DFT results

CdAs₂ (space group I4₁22) by G0W0 with spin-orbit coupling -> calculated band gap 0.94 eV [expt.: band gap = 1.0 eV (tetragonal)]
Bi₄MoTeO₁₂ (space group P2₁) by DFT (r2SCAN) -> calculated band gap 2.18 eV
Bi₂NiO₆ (space group Pbcn) by hybrid DFT (HSE06) -> calculated band gap 0.30 eV
Cs₂AgF₄ (space group Cmce) by hybrid DFT (HSE06) -> calculated band gap 2.42 eV [expt.: Cs2AgF4 (phase not stated): optical gap = 2.2 eV (charge-transfer absorption, optical absorption)]
Ge₂WO₆ (space group Cc) by r2SCANh -> calculated band gap 1.44 eV
Re₂OsC (space group P-6m2) by DFT (PBEsol) -> calculated band gap 0.00 eV
alpha-Na₃PS₄ by r2SCAN+rVV10 -> calculated band gap 2.60 eV [expt.: band gap = 4.05 eV (powder, UV-vis diffuse reflectance)]
InGa₂Ta₃N₈ (space group P4₃32), no spin by r2SCANh -> calculated band gap 1.43 eV